Calculated properties

* Au3SnSb [P2/m]: GGA-PBEsol volume 22.6 Å^3/atom
* ordered Sc0.6Ga0.4N [I4/mmm], (100)-plane biaxial strain: +2%: GGA-PBEsol volume 10.9 Å^3/atom
* Ru3Co [P-6m2], +2% biaxial strain in the (0001) plane: PET-OMat-S (machine-learned potential) volume 13.5 Å^3/atom
* Pt4Ni2Ge2Si [Amm2], (001)-plane biaxial strain: -3%: PET-OMat-S (machine-learned potential) volume 14.1 Å^3/atom
* beta-tin Ge [I41/amd]: GGA-PBE volume 19.3 Å^3/atom [experiment: Ge (Fd-3m): volume 22.64 Å³/atom (298 K, diffraction)]
* MnFe2Ni3 [C2/m], [100] axis strained uniaxially by -2%: GGA-PBEsol volume 10.6 Å^3/atom
* Ag3CuNi2Sn2 [P-4m2], (001)-plane biaxial strain: +1.6%: SevenNet-0 (machine-learned potential) volume 16.3 Å^3/atom
* Sr2ZrSnS6 [P-3m1]: MACE-MPA-0 (machine-learned potential) volume 26.0 Å^3/atom
* CrNbS2O10 [P4], [100] axis strained uniaxially by +1%: GGA-PBEsol volume 11.4 Å^3/atom
* TiMoS3Se [P3m1]: PBE+D3(BJ) volume 18.3 Å^3/atom
* HfTa4NbC6 [P3m1], +1.2% uniaxial strain along [11-20]: PET-OMat-S (machine-learned potential) volume 11.5 Å^3/atom
* GaInO3 [R-3]: r²SCAN volume 11.2 Å^3/atom [experiment: GaInO3 (P63/mmc): volume 11.42 Å³/atom (diffraction)]
* ordered W0.5Mo0.5S2 [P-6m2], (0001)-plane biaxial strain: +2%: SevenNet-l3i5+D3(BJ) (machine-learned potential) volume 18.0 Å^3/atom
* Sn2SiGe3 [Imm2], +1% biaxial strain in the (001) plane: LDA volume 25.2 Å^3/atom
* Sr3HfTi2O9 [P4/mmm], +1% biaxial strain in the (001) plane: SevenNet-l3i5 (machine-learned potential) volume 13.2 Å^3/atom
* ordered In0.875Ga0.125P0.5As0.5 [Pmm2], (001)-plane biaxial strain: +1.6%: GGA-PBE volume 27.6 Å^3/atom
* GeSb2Se4 [I-4m2], at 3 GPa: GGA-PBE volume 25.4 Å^3/atom
* CdAgPO4 [Cmcm]: GGA-PBEsol volume 12.4 Å^3/atom
* Ga6AlP3As4 [R3m], (0001)-plane biaxial strain: +1%: GFN1-xTB (tight binding) volume 23.3 Å^3/atom
* Ag3CdNiSe4 [P-43m], no spin: LAK volume 26.3 Å^3/atom
* Tl2SnF6 [P-3m1]: WC volume 16.6 Å^3/atom
* InGa2AsSb2 [I-4m2]: GGA-PBE volume 29.9 Å^3/atom
* Hf2CP [R-3m]: LDA volume 14.5 Å^3/atom
* B2 CuPd [Pm-3m], -1% biaxial strain in the (001) plane: AM05 volume 12.8 Å^3/atom [experiment: unstrained CuPd (Pm-3m): volume 13.34 Å³/atom (diffraction)]
* CaMgCl4 [P2/m]: r2SCAN+rVV10 volume 24.8 Å^3/atom
* RuCo2NiSi8 [Cmmm], +2% biaxial strain in the (001) plane: PET-OMat-S (machine-learned potential) volume 13.8 Å^3/atom
* MnFeGe4 [I422], -2% biaxial strain in the (100) plane: SevenNet-l3i5 (machine-learned potential) volume 14.3 Å^3/atom
* RbLaAu4O8 [I-4], (001)-plane biaxial strain: -2.4%: MACE-MPA-0 (machine-learned potential) volume 14.6 Å^3/atom
* Ag2Li3F5 [I4/mmm], at a pressure of 3 GPa: PET-MAD-S 1.6 (machine-learned potential) (remark: doubtful: it relaxed to a cell whose proportions differ from the given one's by over 8%) volume 10.3 Å^3/atom
* trigonal Te [P3121]: rSCAN volume 35.8 Å^3/atom [experiment: volume 33.99 Å³/atom (diffraction)]
* Al4Hf3C6 [R-3m]: r²SCAN volume 11.9 Å^3/atom
* BaSn2 [P-3m1]: GGA-PBEsol volume 34.6 Å^3/atom [experiment: volume 34.65 Å³/atom (293 K, diffraction)]